DFT-LDA run on CoTe5 (P2/m, #10), pressure: 2 GPa finished: mean atomic volume = 26.4 A^3/atom
DFT (PBEsol) run on As4BeGe2Mg (I-4, #82) finished: mean atomic volume = 22.0 A^3/atom
DFT (PBEsol) run on delafossite CuGaO2 finished: formation energy per atom = -1.41 eV/atom
DFT (PBEsol) run on Ag2GaSe4Y (I-4, #82) finished: Hill-averaged shear modulus GH = 8.12 GPa, Young's modulus E in the Hill approximation = 23.22 GPa, elastic stiffness coefficient c11 = 59.45 GPa, elastic stiffness coefficient c12 = 49.83 GPa, elastic stiffness coefficient c13 = 52.04 GPa
DFT (PBEsol) run on Co2In3Ti3 (P-62m, #189), constrained to the Zr3Co2In3 lattice finished: density of states within about 0.2 eV of the Fermi energy = 0.704 states/eV per atom
DFT (r2SCAN) run on C2PtSc (P4/nmm, #129), constrained to the ScCoC2 lattice finished: average nearest-neighbor distance = 1.712 Å, ⟨dNN⟩ (Pt site, 4-fold coordination) = 2.167 Å
r2SCAN+D3(BJ) run on HfS3 (P21/m), +1.8% shear strain between [100] and [010] finished: strain energy Es = 0.778 meV atom⁻¹, shear stress = 0.677 GPa
MACE-MPA-0 (machine-learned potential) run on CaO6SnY2 (R3, #146) (remark: without LO-TO splitting) finished: ω_max(Γ) = 563 cm-1
DFT (r2SCAN) run on Mo5NbZr2 (C2/m, #12), constrained to the Ti2NbMo5 lattice finished: electron-phonon resistivity at 300 K = 8.6 μΩ·cm
PET-OMat-S+D3(BJ) (machine-learned potential) run on Ba2Cl2MgS2 (I4/mmm, #139) (remark: without LO-TO splitting) finished: ω_max(Γ) = 386 cm-1
DFT (r2SCAN) run on LiNO4Zn (I-4, #82) finished: formation energy per atom = -0.96 eV/atom
PET-MAD-S 1.6 (machine-learned potential) run on Rb2KPdCl6 (I4/m) finished: Hill-averaged shear modulus GH = 7.30 GPa, Young's modulus E in the Hill approximation = 19.68 GPa, elastic stiffness coefficient c11 = 30.94 GPa, elastic stiffness coefficient c12 = 16.95 GPa, elastic stiffness coefficient c13 = 14.32 GPa, elastic stiffness coefficient c33 = 41.07 GPa
SevenNet-0 (machine-learned potential) run on IrNd6O12 (R-3, #148) finished: bulk modulus B0 = 116 GPa
DFT (PBEsol) run on ordered ZnS0.75Se0.25 (P-4m2, #115) finished: static εr = 9.4
SevenNet-0 (machine-learned potential) run on In3La2Zn (Cm, #8) (remark: without LO-TO splitting) finished: ω_max(Γ) = 137 cm-1
hybrid DFT (HSE06) run on Ag3GaSr (I4mm, #107) (remark: doubtful: it includes the strain energy of another functional's geometry) finished: formation energy per atom = -0.21 eV/atom
HSEsol run on NiY (P21/m, #11) (remark: doubtful: it relaxed to a cell whose proportions differ from the given one's by over 8%) finished: density of states within about 0.4 eV of the Fermi energy = 0.551 states/eV per atom
DFT (PBEsol) run on K2PbSSe (P21/m, #11) finished: static εr = 10.0
HISS run on CrSiTe3 (R-3, #148) finished: calculated Eg = 1.04 eV; vs experiment: band gap 0.4 eV (layered rhombohedral R-3, single crystal, 300 K, UV-visible absorption)
r2SCAN+rVV10 run on ordered TlGaS1.5Se0.5 (Cm, #8) finished: direction-averaged hole mass mh (harmonic mean) = 0.653 mₑ
LDA (VWN) run on ZnHfO3 (R-3) (remark: doubtful) finished: direction-averaged hole mass mh (harmonic mean) = 1.569 mₑ
MACE-MPA-0 (machine-learned potential) run on O3SiZn (Pm-3m, #221) finished: aggregate compressional wave velocity VP = 8.379 km s⁻¹, speed of sound (shear waves, polycrystal) = 4.679 km s⁻¹, θD^el = 750.3 K
HSEsol+SOC run on Zr3ZnPtNiAl3 (P-6) (remark: doubtful: the average over energy may be far from the value at the Fermi level itself, and can even change the other way) finished: density of states within about 0.2 eV of the Fermi energy = 0.337 states/eV per atom
DFT (r2SCAN) run on Al4Ni3Rh (Im-3m, #229) finished: electron-phonon coupling constant λ = 0.398, electronic mean free path ℓ at 300 K = 8.984 nm